Simulation summary

As measured, BaY2O4 (Pnma) has a thermal conductivity of 3.9 W/(m K) (polycrystal, 88% dense, 298 K, laser flash with Neumann-Kopp heat capacity). Within DFT (PBEsol), BaY2O4 (space group No. 227) is found to have a wavenumber of the lowest-lying optical phonon at the Brillouin zone centre (negative if imaginary) of 107.8 cm-1, a mean electronic dielectric constant ε∞ of 3.985, an average κL at 300 K of 8.980 W/mK, a mean phonon thermal conductivity κph at 300 K, excluding phonon-isotope scattering of 8.998 W/mK, a zero-frequency electronic refractive index (directional average) of 1.996 and a birefringence n∥ − n⊥ relative to the optic axis of 0.000.
Within hybrid DFT (HSE06), SrAuLiSi2 (space group No. 119) is found to have a wavenumber of the lowest-lying optical phonon at the Brillouin zone centre (negative if imaginary) of 94.31 cm-1.
WCu5 (space group No. 155) was studied in DFT (r2SCAN), where its wavenumber of the lowest-lying optical phonon at the Brillouin zone centre (negative if imaginary) equals 80.89 cm-1.
Rb5AuO2Te (space group P4/mmm) (on the lattice of Rb5AgO2Te) was studied in DFT (r2SCAN), where its wavenumber of the lowest-lying optical phonon at the Brillouin zone centre (negative if imaginary) equals 44.62 cm-1.